First-principles data

When Ga2InBiO6 (R3, no. 146) is calculated with DFT (PBE), the unit-cell edge length a is 5.412 Å, the c is 14.69 Å, the density ρ is 7.474 g/cm3, the mean NN distance is 2.047 Å, the shortest Ga nearest-neighbour distance is 1.976 Å and the distance from gallium to the furthest atom in its first coordination sphere is 2.119 Å.

When ordered LiTa0.5Nb0.5O3 (Pmm2, no. 25) is calculated with DFT (PBEsol) (remark: doubtful), the electron effective mass m* is 0.47 m_e.

When ordered Sn0.5Si0.5O2 (P2, no. 3) (-2.4% biaxial strain in the (100) plane) is calculated with DFT (PBEsol), the volume is 13.5 Å³ per atom.

When 4H-germanium carbide (started as P63mc (form 1)) is calculated with TPSS (remark: doubtful: it includes the strain energy of another functional's geometry), the formation enthalpy is 0.38 eV atom⁻¹.

When Cr2As (P4/nmm, no. 129) (+1% biaxial strain in the (001) plane) is calculated with PET-OMat-S (machine-learned potential), the volume is 13.6 Å³ per atom. In experiments on unstrained Cr2As (P4/nmm), the volume is 13.64 Å³/atom (diffraction).

When BiYLi2S4 (C2/m, no. 12) is calculated with SevenNet-l3i5+D3(BJ) (machine-learned potential) (remark: without LO-TO splitting), the ω_max(Γ) is 296 cm-1.

We ran DFT (PBE) on B2 ZrCo (Pm-3m) (remark: without LO-TO splitting) and found that its ω_max(Γ) is 184 cm-1.

We ran DFT (PBEsol) on ordered Sn0.5Ge0.5 (Pm, no. 6) and found that its shortest Ge nearest-neighbour distance is 2.479 Å and its distance from germanium to the furthest atom in its first coordination sphere is 2.668 Å.

We ran DFT (PBE) on ordered Ta0.5Nb0.5C (P-6m2, no. 187) (at 3 GPa) and found that its calculated E_gap is 0.00 eV.

When magnesium silicon nitride (R3m, no. 160) is calculated with HSE03, the calculated smallest valence-to-conduction band gap at the same k-point is 2.836 eV. Experiment gives MgSiN2 (Pna21) a smallest direct gap of 6.35 eV (film, optical transmittance).

We ran DFT (PBEsol) on NiAs-type nickel(II) telluride (P63/mmc, no. 194) (-3% uniaxial strain along [0001]) and found that its unit-cell edge length a is 4.008 Å, its c is 5.025 Å, its density ρ is 8.850 g/cm3, its mean NN distance is 2.573 Å, its shortest Te nearest-neighbour distance is 2.633 Å and its distance from tellurium to the furthest atom in its first coordination sphere is 2.633 Å. As measured, unstrained NiTe (NiAs type, P63/mmc) has a density of 8.37 g/cm³ (powder, X-ray density). As measured, unstrained NiTe (P63/mmc) has a = 3.96, c = 5.35 Å (293 K).

When CuIr2FeTi4 (R-3m, no. 166) is calculated with MACE-MPA-0 (machine-learned potential), the Hill-averaged shear modulus G_H is 47.57 GPa, the E_VRH is 131.0 GPa, the elastic constant C11 is 261.8 GPa, the elastic constant C12 is 151.4 GPa, the elastic constant C13 is 119.7 GPa and the elastic constant C33 is 289.8 GPa.

When FeMn3La4Si4 (I-42m, no. 121) is calculated with DFT (PBE), the density of states within about 0.4 eV of the Fermi energy is 0.945 states/eV per atom, the spin polarisation near the Fermi level is -40.72 % and the highest spin moment of any atom is 1.776 μB.

We ran PET-MAD-S 1.6+D3(BJ) (machine-learned potential) on ordered In0.5Sc0.5N (C2/m, no. 12) and found that its volume is 11.8 Å³ per atom.

When SrCu2Ge2 (I4/mmm) is calculated with rSCAN (remark: doubtful: it includes the strain energy of another functional's geometry), the formation enthalpy is -0.39 eV atom⁻¹.

When Ni2PtFe (Pmma, no. 51) (+1.5% biaxial strain in the (100) plane) is calculated with LAK, the net spin moment is 1.34 μB/atom.

When wurtzite cadmium oxide (P63mc, no. 186) (+2% biaxial strain in the (11-20) plane) is calculated with DFT (r2SCAN), the volume is 16.7 Å³ per atom. Experimentally, unstrained CdO (Fm-3m) has a volume of 12.95 Å³/atom (diffraction).

When CuNaHBr2 (Pmmm, no. 47) (at 5 GPa) is calculated with DFT (PBE), the volume is 17.3 Å³ per atom.

When indium oxide (R-3, no. 148) is calculated with RPBE+D3, the calculated smallest valence-to-conduction band gap at the same k-point is 1.133 eV. In the lab, In2O3 (cubic, Ia-3) shows a band gap of 2.8 eV.

We ran PET-MAD-S 1.6 (machine-learned potential) on TaNbMo3 (Cm) (-2% uniaxial strain along [010]) and found that its volume is 16.4 Å³ per atom.

When WZ gallium arsenide is calculated with WC, the calculated smallest valence-to-conduction band gap at the same k-point is 0.265 eV. As measured, GaAs (zincblende, F-43m) has a band gap of 1.42 eV (297 K, earlier measurement quoted from literature).

We ran DFT (PBE) on Zn2CdMnO4 (Pm, no. 6) and found that its density ρ is 5.481 g/cm3, its mean NN distance is 2.035 Å, its unit-cell edge length a is 5.541 Å, its unit-cell parameter b is 3.377 Å, its c is 5.864 Å and its conventional-cell β is 90.37 degrees.

We ran DFT (PBEsol) on TaBiSr2O6 (R-3, no. 148) (+3% biaxial strain in the (0001) plane) and found that its volume is 15.3 Å³ per atom.

When ZnCoFeSi (F-43m, no. 216) (at 6 GPa) is calculated with DFT (PBE), the unit-cell edge length a is 5.705 Å, the density ρ is 7.449 g/cm3 and the mean NN distance is 2.470 Å.

When 3C-SiC (F-43m) is calculated with DFT (PBE), the unit-cell edge length a is 4.380 Å, the density ρ is 3.170 g/cm3, the mean NN distance is 1.896 Å, the shortest C nearest-neighbour distance is 1.896 Å and the distance from carbon to the furthest atom in its first coordination sphere is 1.896 Å. When it is measured, a = 4.348 Å (cubic) and the density is 3.22 g/cm³ (3C, 300 K).

We ran DFT (r2SCAN) on Al2BiLaO6 (R32, no. 155) and found that its volume is 10.8 Å³ per atom.

When TiCdO2Te (P4/mmm, no. 123) is calculated with DFT (r2SCAN), the density of states within about 0.2 eV of the Fermi energy is 0.212 states/eV per atom.

When SnTiSr2O6 (P4/m, no. 83) (on the lattice of Sr2HfSnO6) is calculated with DFT (PBE), the harmonic average of the effective mass of holes over crystal directions is 1.202 m_e.

When NiCo3Fe4 (I4/mmm, no. 139) (+1.2% biaxial strain in the (100) plane) is calculated with EAM (force field), the strain energy E_s is 3.248 meV per atom and the average in-plane stress (tensile positive) is 3.695 GPa.

When ilmenite-type zinc metastannate (+2% biaxial strain in the (0001) plane) is calculated with DFT-LDA, the harmonic average of the effective mass of holes over crystal directions is 3.017 m_e.

We ran DFT (PBEsol) on wurtzite CdTe (P63mc) and found that its lowest optical-branch frequency at the BZ center (negative for an imaginary mode) is 26.22 cm-1.

We ran r2SCAN+D3(BJ) on Pt2TaTe6 (C2/m, no. 12) and found that its mean Te-site bond distance (CN = 3) is 2.734 Å.